orthorhombic SnCdO3, Tl_{Cd}, substituted fraction x = 1/8 / r²SCAN / substitution energy: 2.0 eV
3R-WS2 (R3m), sheet, 1 layer / TASK / valence band maximum below the vacuum level: 5.8 eV; vs expt.: WS2 (R3m): ionisation energy 5.74 eV (film, 1 layer)
ordered PtSe1.5Te0.5 (C2/m), two-dimensional structure, N = 3 layers / r²SCAN / valence band maximum below the vacuum level: 4.8 eV
MoHf3C2Si2 (P3m1), Mo_{Hf}^0 (site 3 of 3), 32-atom supercell / r2SCAN+SOC / average DOS within approximately ±0.4 eV of the Fermi level: 0.333 states/eV per atom
In2CuAu9 (P4/mmm), Au_{i}^0, 24-atom supercell / r2SCAN+SOC / average DOS within approximately ±0.4 eV of the Fermi level: 0.299 states/eV per atom
Ta5NbTe8 (Pm) / r²SCAN / average distance between Nb and its 8 nearest neighbours: 2.888 Å / average distance between Ta and its 8 nearest neighbours: 2.881 Å
V2WNbS8 (Pmm2) / LDA / average DOS within approximately ±0.4 eV of the Fermi level: 0.641 states/eV per atom / spin polarization ratio near the Fermi energy: -0.59 % / largest local magnetic moment (spin contribution): 0.383 Bohr magnetons
ordered Hf0.5Ti0.5C (Pmmn) / GGA-PBEsol / average DOS within approximately ±0.2 eV of the Fermi level: 0.149 states/eV per atom